Calculated properties

DFT (PBEsol) predicts that Fe5Hf [F-43m, No. 216] (remark: without LO-TO splitting) has a highest optical phonon frequency at Γ of 422 cm^-1.
SevenNet-0 (machine-learned potential) gives CsF3Ge [R3c, No. 161] (remark: without LO-TO splitting) a highest optical phonon frequency at Γ of 433 cm^-1.
DFT (PBEsol) predicts that BePbSn2Te4 [P2/m] (remark: without LO-TO splitting) has a highest optical phonon frequency at Γ of 176 cm^-1.
PET-OMat-S (machine-learned potential) gives HfNbMo6 [P4/mmm] (remark: without LO-TO splitting) a highest optical phonon frequency at Γ of 247 cm^-1.
DFT (PBEsol) predicts that ordered Hg0.2Cd0.8Se [R3m, No. 160] (remark: without LO-TO splitting) has a highest optical phonon frequency at Γ of 193 cm^-1.
MACE-MPA-0+D3(BJ) (machine-learned potential) gives ordered In0.75Ga0.25Se [R3m, No. 160] (-0.8% [11-20] uniaxial strain) (remark: without LO-TO splitting) a highest optical phonon frequency at Γ of 253 cm^-1.
DFT (r2SCAN) gives Cu2MgO6W [R3, No. 146] (remark: without LO-TO splitting) a highest optical phonon frequency at Γ of 822 cm^-1.
DFT (PBEsol) gives Cu2ScTe4Y [P2/m, No. 10] (remark: without LO-TO splitting) a highest optical phonon frequency at Γ of 220 cm^-1.
optPBE-vdW predicts that SrAgSi [P63/mmc] (remark: without LO-TO splitting) has a highest optical phonon frequency at Γ of 264 cm^-1.
DFT (r2SCAN) gives AlIn3P2Sb2 [P3m1, No. 156] (remark: without LO-TO splitting) a highest optical phonon frequency at Γ of 413 cm^-1.
DFT (r2SCAN) predicts that Si3Ti2V [Amm2, No. 38] (remark: without LO-TO splitting) has a highest optical phonon frequency at Γ of 416 cm^-1.
DFT (PBEsol) gives MgHgS2 [P-4m2] (-1% uniaxial strain along [100]) (remark: without LO-TO splitting) a highest optical phonon frequency at Γ of 346 cm^-1.
SevenNet-l3i5 (machine-learned potential) predicts that CuFeP [P4/nmm, No. 129] (remark: without LO-TO splitting) has a highest optical phonon frequency at Γ of 450 cm^-1.
DFT (PBEsol) gives AsAuIn2Te2 [I-4m2, No. 119] (remark: without LO-TO splitting) a highest optical phonon frequency at Γ of 203 cm^-1.
PET-OMAD-S (machine-learned potential) predicts that Ag2CuPS4 [I-4, No. 82] (remark: without LO-TO splitting) has a highest optical phonon frequency at Γ of 468 cm^-1.
hybrid DFT (HSE06) predicts that NiPt2Ta [I-4m2, No. 119] (remark: without LO-TO splitting) has a highest optical phonon frequency at Γ of 209 cm^-1.
PET-OMAD-S (machine-learned potential) predicts that IrMgRhSc [F-43m, No. 216] (remark: without LO-TO splitting) has a highest optical phonon frequency at Γ of 311 cm^-1.
DFT (PBEsol) predicts that N4SiSnZn2 [I-4, No. 82] (+2% (001) biaxial strain) (remark: without LO-TO splitting) has a highest optical phonon frequency at Γ of 763 cm^-1.
MACE-MPA-0 (machine-learned potential) gives dihafnium sulfide [P6_3/mmc, No. 194] (+1.5% (0001) biaxial strain, out-of-plane dimension fixed) (remark: without LO-TO splitting) a highest optical phonon frequency at Γ of 273 cm^-1.
hybrid DFT (HSE06) gives Ac2H4S2Sr [I4/mmm, No. 139] (remark: without LO-TO splitting) a highest optical phonon frequency at Γ of 1037 cm^-1.
rVV10 gives vanadium(IV) telluride [P-3m1, No. 164] (+3.6% shear, axes [1-100] and [0001]) (remark: without LO-TO splitting) a highest optical phonon frequency at Γ of 248 cm^-1.
DFT (PBEsol) predicts that Sc2In2Ga3N7 [R3m] (remark: without LO-TO splitting) has a highest optical phonon frequency at Γ of 650 cm^-1.
DFT (PBEsol) predicts that Cd5S2Se2Te [R3m] (remark: without LO-TO splitting) has a highest optical phonon frequency at Γ of 282 cm^-1.
DFT (r2SCAN) predicts that gallium orthoniobate [I-4, No. 82] (+1% [110] uniaxial strain) (remark: without LO-TO splitting) has a highest optical phonon frequency at Γ of 1029 cm^-1.
DFT (r2SCAN) gives SrAgP [P63/mmc] (remark: without LO-TO splitting) a highest optical phonon frequency at Γ of 241 cm^-1.
MACE-MPA-0 (machine-learned potential) predicts that Au3S3SeV [R3m, No. 160] (remark: without LO-TO splitting) has a highest optical phonon frequency at Γ of 350 cm^-1.
DFT (r2SCAN) gives Be3S5SeZn3 [P3m1, No. 156] (-1% (0001) biaxial strain) (remark: without LO-TO splitting) a highest optical phonon frequency at Γ of 631 cm^-1.
hybrid DFT (HSE06) gives CaRuO4 [I41/a] (+0.5% biaxial strain in the (001) plane) (remark: without LO-TO splitting) a highest optical phonon frequency at Γ of 872 cm^-1.
DFT (r2SCAN) predicts that GeMg2Sb4Si [I-4, No. 82] (remark: without LO-TO splitting) has a highest optical phonon frequency at Γ of 331 cm^-1.
hybrid DFT (HSE06) predicts that SrRh2B2N [I4/mmm] (remark: without LO-TO splitting) has a highest optical phonon frequency at Γ of 1186 cm^-1.
DFT (PBEsol) gives Lu2C3N6 [R-3c] (+1.6% uniaxial strain along [1-100]) (remark: without LO-TO splitting) a highest optical phonon frequency at Γ of 2242 cm^-1. Measurements on unstrained Lu2C3N6 (R-3c) find a highest zone-centre phonon of 2080 cm⁻¹ (infrared).
DFT (PBEsol) gives Cu4Ni [I4/m, No. 87] (-1.2% (001) biaxial strain) (remark: without LO-TO splitting) a highest optical phonon frequency at Γ of 257 cm^-1.